DFT results

## MgBr2 in P-3m1
hybrid DFT (HSE06) results
mean atomic volume: 30.9 Å3/atom

## rubidium cobalt trifluoride (RbCoF₃) in Pm3̄m
r2SCAN+D3 results
remark: in its own antiferromagnetic order
net magnetic moment μ: 0.00 μ_B/atom

## D022 vanadium trialuminide in I4/mmm
AM05 results
E_form: -0.28 eV per atom
measured: formation enthalpy = -0.288 eV per atom (at 298 K, by calorimetry)

## dithallium tritelluride (Tl₂Te₃) in Cc
HSE06+D3 results
lattice parameter a: 11.813 Å
lattice constant b: 6.543 Å
unit-cell parameter c: 10.121 Å
β angle: 123.39 deg

## hetaerolite (zinc manganese oxide)
optB88-vdW results
lattice parameter a: 5.726 Å
unit-cell parameter c: 9.322 Å
measured: a = 8.092 Å (tetragonally distorted spinel)

## willemite (zinc orthosilicate)
hybrid DFT (HSE06) results
mean atomic volume: 12.5 Å3/atom
measured: volume = 12.52 Å³/atom (diffraction)

## L10 iron platinum
DFT (PBEsol) results
mean atomic volume: 13.3 Å3/atom
measured: volume = 13.70 Å³/atom (diffraction)

## bcc potassium metal
LAK results
lattice parameter a: 5.276 Å
measured: a = 5.333 Å (bcc, 293 K)

## gallium(III) chloride (GaCl₃) in C2/m
DFT (PBEsol) results
calculated band gap Eg: 4.10 eV

## strontium selenate (SrSeO₄) in P2₁/c, structure from r2SCAN relaxation
LC-ωPBE results
calculated band gap Eg: 11.69 eV

## tetragonal iron monotelluride
RPBE results
remark: in its own antiferromagnetic order
net magnetic moment μ: 0.00 μ_B/atom

## Ni₂ZrAl in Fm3̄m
DFT (PBE) results
Ni spin moment: 0.00 μ_B